[DFT-r2SCAN] beta-gallium oxide: shear modulus = 80 GPa, Young's modulus = 208 GPa [measured: shear modulus 79.9 GPa (single crystal, resonant ultrasound spectroscopy), Young's modulus 261 GPa (β, single crystal, thin suspended crystal, nanomechanical resonator)]